Computed values

With WC, we obtain for Sr2AuAl in R3m (remark: without LO-TO splitting) a highest Γ-point phonon frequency of 276 cm-1.
Calculations on Ta₃Pt₄ intermetallic in I4/mmm with r2SCAN meta-GGA (remark: without LO-TO splitting) yield a highest Γ-point phonon frequency of 187 cm-1.
Calculations on ZrPd₂ intermetallic in I4/mmm (on the lattice of TiPd2) with MACE-MPA-0 (machine-learned potential) (remark: without LO-TO splitting) yield a highest Γ-point phonon frequency of 217 cm-1.
Calculations on Ca₂ZnCd₃Ga₂Al₂ in C2 (+0.75% shear strain between [001] and [010]) with DFT (PBEsol) (remark: without LO-TO splitting) yield a highest Γ-point phonon frequency of 266 cm-1.
With r2SCAN meta-GGA, we obtain for eta-Ti3N2 in R-3m (remark: without LO-TO splitting) a highest Γ-point phonon frequency of 556 cm-1.
Calculations on ordered Ge₀.₂₅Si₀.₇₅ in Fmm2 with DFT (PBEsol) (remark: without LO-TO splitting) yield a highest Γ-point phonon frequency of 500 cm-1. Experiment gives Ge0.25Si0.75 (diamond-type random alloy, Fd-3m) a highest zone-centre phonon of 502 cm⁻¹ (film, 300 K, Raman scattering).
With PET-OMat-S (machine-learned potential), we obtain for Ti₃WRu₄ intermetallic in P4/mmm (remark: without LO-TO splitting) a highest Γ-point phonon frequency of 348 cm-1.
With PET-OMat-S (machine-learned potential), we obtain for FeAlGe in P4/nmm (+4.5% shear strain between [110] and [001]) (remark: without LO-TO splitting) a highest Γ-point phonon frequency of 342 cm-1.
Calculations on tungsten vanadium sulfide (WV₂S₆) in R3̄ with rVV10 (remark: without LO-TO splitting) yield a highest Γ-point phonon frequency of 410 cm-1.
With r2SCAN meta-GGA, we obtain for CuZr2 in C2/m (at 7.5 GPa) (remark: without LO-TO splitting) a highest Γ-point phonon frequency of 260 cm-1.
With DFT (PBEsol), we obtain for spinel MgV2O4 in Fd-3m (+1% biaxial strain in the (001) plane) (remark: not the ground state; without LO-TO splitting) a highest Γ-point phonon frequency of 668 cm-1.
With HSE06+D3(BJ), we obtain for Hf₂SnS₂Se₄ in P3m1 (-1% uniaxial strain along [11-20]) (remark: without LO-TO splitting) a highest Γ-point phonon frequency of 348 cm-1.